Task: estimate the DFT-PBEsol result for ordered MgS$_{0.5}$Se$_{0.5}$ (space group P-4m2) ([001] axis strained uniaxially by +1.2%).
Answer: calculated smallest direct gap 2.677 eV

Task: estimate the DFT-HSE06 result for SnAg$_{2}$Te$_{3}$ (space group Cmc2$_{1}$).
Answer: calculated smallest direct gap 0.622 eV

Task: estimate the HISS+SOC result for YLaCN$_{2}$O$_{2}$ (space group P3m1) (under 15 GPa pressure).
Answer: calculated smallest direct gap 5.831 eV

Task: estimate the HISS result for Bi$_{2}$Mn$_{2}$Ba (space group I4/mmm) (under 0.5 GPa pressure).
Answer: calculated smallest direct gap 1.018 eV and largest local spin magnetic moment μ$_{spin}$ 4.684 μ_B
Experimentally, Bi2Mn2Ba (ThCr2Si2-type, I4/mmm) at ambient pressure has an ordered moment of 3.83 μB (single crystal, for Mn, 4 K, single-crystal neutron diffraction).

Task: estimate the r2SCAN+rVV10+SOC result for BiCd$_{2}$Ba$_{4}$AsSb$_{2}$ (space group Pm).
Answer: calculated smallest direct gap 0.440 eV

Q: What does DFT-HSE06 give for Bi$_{2}$O$_{2}$Se (space group I4/mmm) ([100] axis strained uniaxially by +0.5%)?
A: The calculated smallest direct gap is 2.058 eV.

Task: estimate the GAM result for Ca2LaNbO6 (space group R3) (+1% biaxial strain in the (0001) plane).
Answer: calculated smallest direct gap 3.633 eV

Q: What does SCAN give for HfNa$_{2}$F$_{6}$ (space group P-31m)?
A: The calculated smallest direct gap is 8.356 eV.